C9H4OF4 (P1): theory against experiment

Volume
- calculated, r2SCAN+rVV10: 10.28 Å³/atom
- measured: 11.08 Å³/atom (120 K, diffraction)